DFT results

When Cl substituting for O in H3OBr (R3m) (1 in 9) is calculated with r2SCAN+D3(BJ), the lattice parameter along the a axis is 5.123 Å, the average of the 3 shortest interatomic distances from the doping site is 1.752 Å and the relative variation of the volume per atom is 9.082 %.
When MoPAs (Cmc2₁, #36) is calculated with r2SCAN, the lattice parameter along the a axis is 3.204 Å, the cell length b is 11.51 Å, the c-axis lattice parameter is 5.154 Å, the ρ_calc is 7.052 g/cm^3, the mean nearest-neighbour distance is 2.354 Å and the shortest interatomic contact is 2.290 Å.
When Pd₃Se₈ (R3̄, #148) is calculated with r2SCAN, the lattice parameter along the a axis is 8.877 Å and the c-axis lattice parameter is 10.41 Å.
We ran r2SCAN on wurtz-stannite Cu₂CdSnS₄ and found that its lattice parameter along the a axis is 7.852 Å, its cell length b is 6.720 Å and its c-axis lattice parameter is 6.430 Å.
When As replacing Ge (AsGe) in ScGe (C2/c, #15) (1 in 14) is calculated with r2SCAN, the lattice parameter along the a axis is 3.979 Å, the cell length b is 10.11 Å, the c-axis lattice parameter is 3.792 Å, the average of the 9 shortest interatomic distances from the doping site is 2.825 Å and the relative variation of the volume per atom is 0.054 %.
We ran r2SCAN on ScZr2Rh4Zn (R-3m) and found that its lattice parameter along the a axis is 4.508 Å and its c-axis lattice parameter is 22.19 Å.
When Pt replacing Cu (PtCu) in UCu₂As₂ (P3̄m1, #164) (1 in 12) is calculated with PBEsol, the lattice parameter along the a axis is 4.015 Å, the c-axis lattice parameter is 6.451 Å, the average of the 4 shortest interatomic distances from the doping site is 2.499 Å and the relative variation of the volume per atom is 0.372 %.
When Ta substituting for Sc in Sc4Os7Ge6 (Im-3m) (1 in 8) is calculated with r2SCAN, the lattice parameter along the a axis is 8.136 Å, the average of the 12 shortest interatomic distances from the doping site is 2.865 Å and the relative variation of the volume per atom is -0.038 %.
When SrTiO₃ (P2₁/m, #11) is calculated with r2SCAN, the lattice parameter along the a axis is 5.824 Å, the cell length b is 3.869 Å, the c-axis lattice parameter is 7.847 Å, the ρ_calc is 3.710 g/cm^3, the mean nearest-neighbour distance is 1.956 Å and the β angle of the conventional unit cell is 111.7 deg. As measured, SrTiO3 (perovskite, cubic, Pm-3m) has a density of 5.116 g/cm³ (298 K, X-ray).
When Hg replacing Cd (HgCd) in CsMg₂Cd₂As₃ (Pmmm, #47) (1 in 8) is calculated with r2SCAN, the lattice parameter along the a axis is 4.466 Å, the cell length b is 4.512 Å, the c-axis lattice parameter is 10.94 Å, the average of the 4 shortest interatomic distances from the doping site is 2.844 Å and the relative variation of the volume per atom is 0.166 %.
When Sb substituting for Pt in a sheet of PtSe4 (1 in 4) is calculated with r2SCAN, the lattice parameter along the a axis is 5.062 Å, the cell length b is 7.126 Å, the vertical height h between the lowest and highest atoms is 4.140 Å, the average of the 6 shortest interatomic distances from the doping site is 2.795 Å and the relative change in area per atom is 3.413 %.
When PbSe₂ (I4/mcm, #140) is calculated with r2SCAN, the lattice parameter along the a axis is 6.477 Å, the c-axis lattice parameter is 7.804 Å, the ρ_calc is 7.408 g/cm^3, the mean nearest-neighbour distance is 2.653 Å and the shortest interatomic contact is 2.377 Å. When it is measured, a = 6.427, c = 7.703 Å (powder X-ray diffraction).
We ran r2SCAN on ZrPd₇As₂ (Fmmm, #69) and found that its lattice parameter along the a axis is 5.755 Å, its cell length b is 5.759 Å and its c-axis lattice parameter is 19.91 Å.
We ran r2SCAN on Pb replacing Fe (PbFe) in Heusler Co₂FeSi (1 in 8) and found that its lattice parameter along the a axis is 5.663 Å, its average of the 8 shortest interatomic distances from the doping site is 2.551 Å and its relative variation of the volume per atom is 3.539 %.
We ran r2SCAN on Hf replacing Al (HfAl) in AlB₂ (P6/mmm, #191) (1 in 18) and found that its lattice parameter along the a axis is 2.993 Å, its c-axis lattice parameter is 3.318 Å, its average of the 12 shortest interatomic distances from the doping site is 2.458 Å and its relative variation of the volume per atom is 1.508 %.
We ran r2SCAN on TaNbW₂C₃ (R3m, #160) and found that its lattice parameter along the a axis is 3.081 Å and its c-axis lattice parameter is 30.13 Å.
We ran HSE06 on ScGa₃Al₃N₇ (Cm, #8) and found that its lattice parameter along the a axis is 10.53 Å, its cell length b is 3.174 Å and its c-axis lattice parameter is 9.541 Å.
We ran r2SCAN on La₃Sn₄Bi (I4/mcm, #140) and found that its lattice parameter along the a axis is 8.782 Å and its c-axis lattice parameter is 12.64 Å.
We ran HSE06 on S substituting for O in K3WO3F3 (R3) (1 in 9) and found that its lattice parameter along the a axis is 6.275 Å, its c-axis lattice parameter is 15.83 Å, its average distance from the impurity site to its closest neighbour is 2.257 Å and its relative variation of the volume per atom is 3.866 %.
When ordered HfSe₁.₇₅Te₀.₂₅ (P3m1, #156) is calculated with r2SCAN+D3(BJ), the lattice parameter along the a axis is 3.774 Å and the c-axis lattice parameter is 25.18 Å.
When BiSeI (P21/m) is calculated with r2SCAN+D3(BJ), the lattice parameter along the a axis is 6.810 Å, the cell length b is 4.225 Å, the c-axis lattice parameter is 7.527 Å and the β angle of the conventional unit cell is 92.45 deg.
We ran r2SCAN on Ga₈PGeAs₅Sb (P1, #1) (far pair) and found that its lattice parameter along the a axis is 8.014 Å, its cell length b is 8.023 Å, its c-axis lattice parameter is 13.49 Å and its closest separation of the Ge atom pair is 6.963 Å.
When a substitutional Sr dopant (SrTi) in alpha-Ti (2.08% Sr) is calculated with r2SCAN, the lattice parameter along the a axis is 2.954 Å, the c-axis lattice parameter is 4.662 Å, the average of the 12 shortest interatomic distances from the doping site is 3.046 Å and the relative variation of the volume per atom is 1.812 %.
We ran r2SCAN on Zr replacing Ca (ZrCa) in BaCaZnIn (F4̄3m, #216) (1 in 8) and found that its lattice parameter along the a axis is 7.958 Å, its average of the 8 shortest interatomic distances from the doping site is 3.047 Å and its relative variation of the volume per atom is -0.930 %.